r2SCAN run on InAs2Se6 in C2/c finished: incompressibility = 11 GPa
r2SCAN run on SmMnSbO in P4/nmm finished: incompressibility = 70 GPa
r2SCAN run on Na3Au2Sn in Fmm2 finished: incompressibility = 36 GPa
r2SCAN+rVV10 run on BaCuSiTe3 in Pc finished: incompressibility = 27 GPa
r2SCAN run on LaSiO3F in P-62c finished: incompressibility = 113 GPa
r2SCAN+rVV10 run on Nd2Te in I4/mmm finished: incompressibility = 64 GPa
r2SCAN+U+rVV10 run on Cs2V5O13 in I4mm finished: incompressibility = 25 GPa
r2SCAN run on YMnAl in Imma finished: incompressibility = 70 GPa
r2SCAN+rVV10 run on K4HfSe4 in P42/nmc finished: incompressibility = 21 GPa
r2SCAN run on Li2PtSb in F-43m finished: incompressibility = 89 GPa
r2SCAN+rVV10 run on CuIn3Se5 in P1 finished: incompressibility = 38 GPa
r2SCAN run on Ta4W2Mo3 in I4/mmm finished: incompressibility = 253 GPa
r2SCAN run on Mn5B6 in Cmmm finished: incompressibility = 242 GPa
r2SCAN+rVV10 run on Hg2CdSeS2 in Cmc21 finished: incompressibility = 59 GPa
r2SCAN run on cubic pyrochlore Cd2Nb2O7 finished: incompressibility = 165 GPa
r2SCAN+rVV10 run on SmBiTe3 in R3m finished: incompressibility = 29 GPa
r2SCAN run on Fe3Ni12Ge in Im-3m finished: incompressibility = 209 GPa
r2SCAN+rVV10 run on SnSb2Te4 in R-3m finished: incompressibility = 33 GPa; vs measured: bulk modulus 31.6 GPa (300 K, high-pressure powder XRD)
r2SCAN run on Sr3Ni4As4 in Immm finished: incompressibility = 80 GPa
r2SCAN run on antiperovskite Ti3TlC finished: incompressibility = 155 GPa
r2SCAN+D4 run on SiS in Cmc21 finished: incompressibility = 30 GPa
r2SCAN run on Bi2Ru2O7 in Fd-3m finished: incompressibility = 189 GPa
r2SCAN run on Hf4AlAs in I422 finished: incompressibility = 135 GPa
r2SCAN run on Ca3MoO6 in R-3 finished: incompressibility = 117 GPa